In the lab, Ba2ZrTiO6 (alloy, Pm-3m) shows a band gap of 3.3 eV (diffuse reflectance). According to HSE03, Ba2ZrTiO6 in Fm-3m has a computed band gap of 3.7 eV.

According to SevenNet-0 (machine-learned potential), trigonal Cu7HgS6Te2 in #156 has an E_form of -0.1 eV per atom.

According to rev-vdW-DF2, trigonal ScGe2SbS5 in #156 (remark: doubtful) has a conduction-band effective mass of 0.76 m_0.

According to MACE-MPA-0 (machine-learned potential), tetragonal Zr2LaKO6 in #123 (remark: without LO-TO splitting) has a highest-frequency Γ mode without LO–TO splitting of 761 1/cm.